Calculated properties

Task: estimate the PBEsol result for PbAl2ZrO6 (lead aluminum zirconium oxide) (space group P4/mmm).
Answer: cell volume per atom 10.2 Å³/atom

Q: What does PW91 give for Sr2ZrTiO6 (strontium zirconium titanium oxide) (space group I4/m)?
A: The cell volume per atom is 13.2 Å³/atom.

Task: estimate the PBE result for intermetallic IrCu2Al3 (space group Fmm2).
Answer: cell volume per atom 14.3 Å³/atom

Q: What does PBE give for Mg2SiO4 (space group I4/mmm)?
A: The cell volume per atom is 9.4 Å³/atom.
Measurements on Mg2SiO4 (Pnma) find a volume of 10.37 Å³/atom (295 K, diffraction).

Task: estimate the MACE-MPA-0 (machine-learned potential) result for intermetallic PdAu (space group Fd-3m).
Answer: cell volume per atom 16.7 Å³/atom

Q: What does PBE give for Zn4CdSeTe4 (space group P4mm)?
A: The cell volume per atom is 31.3 Å³/atom.

Q: What does PET-OMat-S+D3(BJ) (machine-learned potential) give for In8N5P3 (space group P3m1) (+1.5% biaxial strain in the (0001) plane)?
A: The cell volume per atom is 19.4 Å³/atom.

Q: What does r2SCAN give for Ba3MgNb2O9 (barium magnesium niobium oxide) (space group P-3m1) (at 10 GPa)?
A: The cell volume per atom is 12.9 Å³/atom.
As measured, Ba3MgNb2O9 (P-3m1) at ambient pressure has a volume of 13.65 Å³/atom (diffraction).

Q: What does r2SCAN give for InSb (indium antimonide) (at 8 GPa)?
A: The cell volume per atom is 30.8 Å³/atom.
As measured, InSb (F-43m) at ambient pressure has a volume of 33.85 Å³/atom (diffraction).

Task: estimate the MEAM (force field) result for intermetallic MnFe2 (space group P-3m1) (-0.75% biaxial strain in the (10-10) plane).
Answer: cell volume per atom 11.8 Å³/atom

Q: What does MACE-MPA-0 (machine-learned potential) give for tetragonal SrSnO3?
A: The cell volume per atom is 13.7 Å³/atom.
Experimentally, SrSnO3 (Pnma) has a volume of 13.07 Å³/atom (diffraction).

Q: What does PBE give for sinoite (Si2N2O) (+2% uniaxial strain along [100])?
A: The cell volume per atom is 12.3 Å³/atom.
In experiments on unstrained Si2N2O (Cmc21), the volume is 11.82 Å³/atom (diffraction).